Computed values

| Formula | Symmetry | experiment | Functional | Volume [Å³/atom] |
|---|---|---|---|---|
| HfSnSe2S2 | P1 | - | PBE | 22.7 |
| ordered HgAl0.5In1.5Se4 | C2 | - | PBEsol | 27.4 |
| MgY2C2 | P-6m2 | - | PBEsol | 17.9 |
| AlB2-type NbB2 | - | - | PET-MAD-S 1.6 (machine-learned potential) | 9.3 |
| In2O3 | C2/m | In2O3 (R-3c): volume 12.61 Å³/atom (diffraction) | PBEsol | 12.2 |
| ordered Zr0.5Ti0.5O2 | Pmma | - | r2SCAN+rVV10 | 12.8 |
| xenotime-type ScPO4 | - | volume 10.43 Å³/atom (diffraction) | PBEsol | 10.5 |
| Si8Ge6SnC | Cm | - | GFN1-xTB (tight binding) | 22.2 |
| MnBiSbTe4 | R3m | - | PET-OMat-S+D3(BJ) (machine-learned potential) | 30.0 |
| Zn2SnO4 | Pbam | - | rigid-ion Morse (force field) | 11.4 |
| BiSb3Te6 | Cm | - | PBE+D3(BJ) | 31.3 |
| ordered LiTa0.5Nb0.5O3 | R3 | - | PBEsol | 10.5 |